Calculated properties

## NbTaCr₂C₄ [R3m], ordered R3m structure with 30% unlike-atom pairs
PBEsol results
volume: 9.7 Å³/atom

## Ga2Se2Te [I41md]
HSE06 results
volume: 29.4 Å³/atom
observed: volume = 28.26 Å³/atom (diffraction)

## Pt₉MnTa₂ [P4/mmm]
HSE06 results
volume: 15.4 Å³/atom

## GaAl₂P₂As [I4mm]
revTPSS results
volume: 16.9 Å³/atom